Calculated properties

| Crystal | Space group | Case | Theory | Remark | Volume per atom [Å³/atom] | measured |
|---|---|---|---|---|---|---|
| LaAsO<sub>3</sub> | R3m, no. 160 | - | LDA | doubtful: it relaxed to a cell whose proportions differ from the given one's by over 8% | 18.9 | - |
| LiTaPt<sub>2</sub> | P4/mmm, no. 123 | - | MACE-MPA-0 (machine-learned potential) | - | 15.0 | - |
| NaIn<sub>2</sub>Br<sub>3</sub> | C2/m, no. 12 | C2 chemical order, 50% hetero-pairs | PBEsol | doubtful: it relaxed to a cell whose proportions differ from the given one's by over 8% | 31.5 | - |
| Al3B2As5 | Imm2 | - | r2SCAN | - | 19.0 | - |
| AlAsS<sub>2</sub> | P2/c, no. 13 | - | PBEsol | - | 19.1 | - |
| InGaS<sub>3</sub> | Cmc2<sub>1</sub>, no. 36 | +1.2% equibiaxial strain in (010) | r2SCAN+D3(BJ) | - | 22.6 | - |
| Y<sub>4</sub>PtAl<sub>3</sub> | Pmm2, no. 25 | -1.5% equibiaxial strain in (010) | PBEsol | - | 22.9 | - |
| Ag2Sn3GeAs6 | P1 | - | r2SCAN | - | 26.8 | - |
| NiSn<sub>2</sub>Bi | P2<sub>1</sub>/m, no. 11 | - | PBEsol | - | 22.1 | - |
| Sc<sub>8</sub>AlInBi<sub>2</sub>N<sub>4</sub> | Imm2, no. 44 | +3% equibiaxial strain in (001) | PET-OMAD-S (machine-learned potential) | - | 17.4 | - |
| Fr<sub>3</sub>Bi | P6<sub>3</sub>/mmc, no. 194 | - | r2SCAN | - | 62.4 | - |
| C5Cl3MnO5Sn | P21/c | +2% biaxial strain in the (001) plane | rVV10 | - | 19.7 | unstrained C5Cl3MnO5Sn (P21/c): volume = 20.69 Å³/atom (diffraction) |
| FeSeO | P2<sub>1</sub>/c, no. 14 | +1.2% equibiaxial strain in (100) | PBEsol | - | 11.8 | - |
| C<sub>42</sub>F<sub>28</sub> | P-1, no. 2 | - | HSE06+D3 | - | 12.4 | - |
| Ba<sub>2</sub>SrO<sub>3</sub> | C2/m, no. 12 | chemically ordered, C2 | r2SCAN | - | 19.9 | - |
| Sr<sub>2</sub>ZrSnO<sub>6</sub> | Pmm2, no. 25 | - | PBEsol | - | 13.7 | - |
| CaVO<sub>2</sub> | C2/m, no. 12 | - | r2SCAN | - | 11.6 | - |
| SiP<sub>2</sub>O<sub>6</sub>F<sub>2</sub> | P-3, no. 147 | +0.75% equibiaxial strain in (0001) | HSE06+D3 | - | 11.7 | - |
| Pt<sub>2</sub>In<sub>3</sub> | P-3m1, no. 164 | - | r2SCAN | - | 20.1 | - |
| Ti<sub>4</sub>InN<sub>2</sub>S | P-6m2, no. 187 | - | HSEsol | - | 12.7 | - |
| Pb3HgS4 | P4/mmm | - | r2SCAN | - | 25.4 | - |
| CdAuF<sub>5</sub> | P-1, no. 2 | -1.5% equibiaxial strain in (001) | HSE06 | - | 17.2 | - |
| SmAg2Ge2 | I4/mmm | +2% biaxial strain in the (001) plane | MACE-MPA-0 (machine-learned potential) | - | 20.8 | - |
| Nb<sub>2</sub>WSe<sub>6</sub> | C2/m, no. 12 | - | HSE06+D3(BJ) | - | 20.2 | - |